First-principles data

r2SCANh predicts that B37N35 in Pm has a heat of formation of -1.3 eV per atom.
r2SCAN+rVV10 predicts that MgRh2Si in Fm-3m has a heat of formation of -0.8 eV per atom.
r2SCAN+rVV10 gives Sn2O2I in I4/mmm a heat of formation of -1.2 eV per atom.
DFT-r2SCAN predicts that NiCu2Sn3 in P6_3/mmc has a heat of formation of -0.1 eV per atom.
r2SCANh gives BiRhHf14Ti8O48 in Cmm2 a heat of formation of -3.4 eV per atom.
DFT-r2SCAN gives IrPt6CuSi4 in P-42m a heat of formation of -0.7 eV per atom.
DFT-r2SCAN predicts that ordered K0.5Li0.5Ge2SiP3 in Pm has a heat of formation of -0.3 eV per atom.
r2SCAN+D4 gives HfMo6S14Br6Cl6 in R-3m a heat of formation of -1.0 eV per atom.
r2SCAN+rVV10 gives Mo4SiSe8 in F-43m a heat of formation of -0.6 eV per atom.
DFT-r2SCAN predicts that GaB26As27 in F-43m has a heat of formation of -0.1 eV per atom.
DFT-r2SCAN predicts that Ca2As2O7 in P2_1/c has a heat of formation of -2.2 eV per atom.
HSE06+D3 predicts that AgCuBeSiTe4 in I-4 has a heat of formation of -0.2 eV per atom.
DFT-HSE06 predicts that Ba3Sr6Mg6Cu6As4P8 in C2/m has a heat of formation of -1.0 eV per atom.
DFT-r2SCAN gives HfTi4N4 in I4/m a heat of formation of -1.8 eV per atom.
r2SCANh predicts that K15N16O16ClF32 in P1 has a heat of formation of -1.4 eV per atom.
r2SCAN+rVV10 predicts that Ga4BiAs3 in P-43m has a heat of formation of -0.3 eV per atom.
r2SCAN+rVV10 gives CsTi2ZnSb5 in Cmmm a heat of formation of -0.4 eV per atom.
r2SCAN+U predicts that Ba16Cu7ThHfTe7O48 in Amm2 has a heat of formation of -2.3 eV per atom.
As measured, Ti3Al (P63/mmc) has a formation enthalpy of -96 kJ/mol, or -0.25 eV/atom. DFT-PBEsol predicts that α2-Ti3Al has a heat of formation of -0.3 eV per atom.
As measured, AlP (F-43m) has a formation enthalpy of -166.5 kJ/mol (single crystal, 298 K). DFT-HSE06 predicts that zincblende AlP has a heat of formation of -0.7 eV per atom.
DFT-r2SCAN predicts that LaRuOsSi2 in P4/nmm has a heat of formation of -0.7 eV per atom.
optB86b-vdW gives Tl2SrTe2 in P4/nmm a heat of formation of -0.8 eV per atom.
r2SCANh predicts that In2SiO5 in Pnnm has a heat of formation of -2.3 eV per atom.
DFT-HSE06 predicts that CsNbTeO6 in P312 has a heat of formation of -1.9 eV per atom.
DFT-r2SCAN predicts that Ni2PdPt6 in P-31m has a heat of formation of -0.1 eV per atom.
HSE06+D3 predicts that Dy2Mg2NiCuBi4 in R3m has a heat of formation of -0.6 eV per atom.
r2SCANh gives Lu12AuTa3O26(O2) in P2 a heat of formation of -3.3 eV per atom.
DFT-r2SCAN gives HfTaMoPb in C2/m a heat of formation of -0.1 eV per atom.
r2SCAN+rVV10 gives Sr2InO3Cl in P4/nmm a heat of formation of -2.6 eV per atom.
r2SCAN+rVV10 gives LiAlC in Pnma a heat of formation of -0.2 eV per atom.
r2SCAN+rVV10 gives In23MoAs7Te24Se in Cm a heat of formation of -0.4 eV per atom.
r2SCAN+rVV10 gives BaLaPd2 in Pmmn a heat of formation of -0.7 eV per atom.